DFT results

Compound & Space group & Case & measured & Method & Remark & Result \\
\hline
SnSi$_6$C & P$\bar{4}$2m, #111 & - & - & MS2 & - & volume 18.5 Å³/atom \\
Sr$_2$AgMg & P4/mmm, #123 & - & - & HSE06 & doubtful: it includes the strain energy of another functional's geometry & formation energy -0.12 eV/atom \\
TaTiGe$_2$Si$_2$ & C2/m, #12 & - & - & HSE06 & - & volume 15.2 Å³/atom \\
K$_2$TeS$_2$ & Cmc2$_1$, #36 & in the unit cell of Rb$_2$TeS$_2$ & - & r2SCAN & without LO-TO splitting & highest zone-center phonon frequency 338 cm-1 \\
AgSO$_4$ (silver(II) sulfate) & P$\bar{1}$, #2 & -1.5% (010) biaxial strain & - & TM & - & theoretical band gap 0.00 eV \\
La$_2$PdCu & P4/mmm, #123 & - & - & PBEsol & - & resistivity times mean free path, ρλ (mean over directions) 9.660 10⁻¹⁶ Ω m²; resistivity times mean free path, ρλ (in the basal plane) 9.167 10⁻¹⁶ Ω m²; resistivity times mean free path, ρλ (along c) 10.83 10⁻¹⁶ Ω m²; Poisson's ratio (Hill average) 0.398; longitudinal speed of sound in a polycrystal 3.264 km/s; transverse speed of sound in a polycrystal 1.344 km/s \\
WNi$_3$Ga$_2$ & P4/mmm, #123 & - & - & WC+SOC & - & density of states within about 0.2 eV of the Fermi level 0.615 states/eV per atom \\
Ca$_2$LaTaO$_6$ & R$\bar{3}$, #148 & - & - & B3LYP & - & elastic constant C33 202.6 GPa; elastic constant C44 61.99 GPa; Poisson's ratio (Hill average) 0.281; longitudinal speed of sound in a polycrystal 6.252 km/s; transverse speed of sound in a polycrystal 3.451 km/s; elastic Debye temperature 466.4 K \\
Gd$_3$AlC & Pm$\bar{3}$m, #221 & -1.2% (001) biaxial strain & - & HSE06 & - & net magnetic moment 4.24 μB/atom \\
ZrTi$_2$Os$_3$ & P$\bar{3}$m1, #164 & - & - & r2SCAN & - & density of states within about 0.4 eV of the Fermi level 0.199 states/eV per atom \\
HfZr$_2$Ag & Cmmm, #65 & - & - & mBEEF & - & density of states within about 0.4 eV of the Fermi level 0.803 states/eV per atom \\
LiAsF$_6$ (lithium hexafluoroarsenate) & Fm$\bar{3}$m, #225 & - & LiAsF6 (R-3): highest zone-centre phonon 712 cm⁻¹ (powder, infrared absorption) & PBEsol & without LO-TO splitting & highest zone-center phonon frequency 671 cm-1 \\